Simulation summary

Within HSE06+BSE, MgO (space group Fm-3m) (+1.5% uniaxial strain along [111]) is found to have a n_BSE(589 nm) of 1.857. When unstrained MgO (Fm-3m) is measured, the refractive index is 1.66 (polycrystal, at 4300 nm, hot-pressed).
Within HSE06+BSE, 4H-SZn (space group P6_3mc) (+1.2% uniaxial strain along [11-20]) is found to have a n_BSE(589 nm) of 2.565. In the lab, unstrained SZn (cubic, F-43m) shows a refractive index of 2.35 (at 633 nm, bulk).
Within HSE06+BSE, Al2InN3 (space group Cmc2_1) is found to have a n_BSE(589 nm) of 2.372.
Within HSE06+BSE, LuGa2N3 (space group Imm2) is found to have a n_BSE(589 nm) of 2.582.
C (space group Fd-3m) (+1.5% biaxial strain in the (110) plane) was studied in HSE06+BSE, where its n_BSE(589 nm) equals 2.518. Experimentally, unstrained C (diamond, Fd-3m) has a refractive index of 2.42 (average index).
Within HSE06+BSE, Al2GeO6Zn (space group R3) (on the lattice of Sc2ZnGeO6) is found to have a n_BSE(589 nm) of 1.990.
10H-CSi (space group P3m1) (+0.5% biaxial strain in the (10-10) plane) was studied in HSE06+BSE, where its n_BSE(589 nm) equals 2.648. Measurements on unstrained CSi (hexagonal, P63mc) find a refractive index of 2.75 (single crystal, at 413.3 nm, 298 K).
ordered Ba0.5Sr0.5La2CdO5 (space group I422) was studied in HSE06+BSE, where its n_BSE(589 nm) equals 2.172.
Within HSE06+BSE, LuNaO2 (space group P6_3/mmc) (at 2 GPa) is found to have a n_BSE(589 nm) of 1.997.
wolframite-type GaO4Ta was studied in G0W0+BSE, where its n_BSE(589 nm) equals 2.192.
SSeTlY (space group P-6m2) was studied in HSE06+BSE, where its n_BSE(589 nm) equals 3.149.
BaO9Si4 (space group C2) was studied in G0W0+BSE, where its n_BSE(589 nm) equals 1.761.
β-Y2Si2O7 (space group C2/m) (+1.5% biaxial strain in the (100) plane, other dimensions held) was studied in HSE06+BSE, where its n_BSE(589 nm) equals 1.846. Experimentally, unstrained Y2Si2O7 (phase not stated) has a refractive index of 1.731 (at 589 nm, least principal value).
cubic LaAlO3 (space group Pm-3m) was studied in G0W0+BSE, where its n_BSE(589 nm) equals 2.067. In the lab, LaAlO3 (R-3c) shows a refractive index of 2 (at 1240 nm, spectroscopic ellipsometry).
Within HSE06+BSE, orthorhombic MgN2Si (+0.75% biaxial strain in the (100) plane) is found to have a n_BSE(589 nm) of 2.149.
β-N4Si3 (space group P6_3/m) (+2% uniaxial strain along [0001], other dimensions held) was studied in HSE06+BSE, where its n_BSE(589 nm) equals 2.100. In the lab, unstrained N4Si3 (β, P63/m) shows a refractive index of 2.05 (at 589 nm, in the basal plane).
Rb2CaCl2I2 (space group I4/mmm) (+2% biaxial strain in the (001) plane) was studied in HSE06+BSE, where its n_BSE(589 nm) equals 1.912.
ordered Cs0.75Rb0.25Br (space group Cmmm) was studied in HSE06+BSE, where its n_BSE(589 nm) equals 1.782.
Kr (space group Pm-3n) (at 3 GPa) was studied in HSE06+BSE, where its n_BSE(589 nm) equals 1.638. In experiments on Kr (solid, Fm-3m) at ambient pressure, the refractive index is 1.346 (at 546.1 nm, solid at the triple point).
LiBS2 (space group I-42d) was studied in HSE06+BSE, where its n_BSE(589 nm) equals 2.477.
AlBN2 (space group P-4m2) (+1% biaxial strain in the (001) plane) was studied in HSE06+BSE, where its n_BSE(589 nm) equals 2.137.
rhombohedral GaLaO3 (space group R-3c) (-2% uniaxial strain along [0001]) was studied in HSE06+BSE, where its n_BSE(589 nm) equals 2.179.
Within G0W0+BSE, post-perovskite GeMgO3 (space group Cmcm) is found to have a n_BSE(589 nm) of 1.920. In experiments on GeMgO3 (phase not stated), the refractive index is 1.755 (at 589 nm, middle principal value).
AsLuO4 (space group P2/c) (on the lattice of LuVO4) was studied in HSE06+BSE, where its n_BSE(589 nm) equals 2.069.
ordered Si0.25Sn0.75O2 (space group C2/m) was studied in HSE06+BSE, where its n_BSE(589 nm) equals 2.006.
Within G0W0+BSE, ordered Sn0.75Ge0.25O2 (space group P-4m2) (+2% biaxial strain in the (110) plane) is found to have a n_BSE(589 nm) of 2.000.
Cs2HgSe (space group Fm-3m) was studied in evGW0+BSE, where its n_BSE(589 nm) equals 2.963.
Within HSE06+BSE, Be2N3P (space group Cmc2_1) is found to have a n_BSE(589 nm) of 2.182.
Within HSE06+BSE, Al2InN6Sc3 (space group P-3m1) is found to have a n_BSE(589 nm) of 2.830.
Li2S2Sr (space group P-3m1) (on the lattice of Li2SrSe2) was studied in G0W0+BSE, where its n_BSE(589 nm) equals 2.123.
O2Sn (space group P3_221) was studied in HSE06+BSE, where its n_BSE(589 nm) equals 2.096. When O2Sn (tetragonal, P42/mnm) is measured, the refractive index is 1.996 (at 589 nm).
Al2MgO4 spinel (space group Fd-3m) (+2.4% uniaxial strain along [111]) was studied in HSE06+BSE, where its n_BSE(589 nm) equals 1.783. Experimentally, unstrained Al2MgO4 (spinel, Fd-3m) has a refractive index of 1.715 (at 589 nm).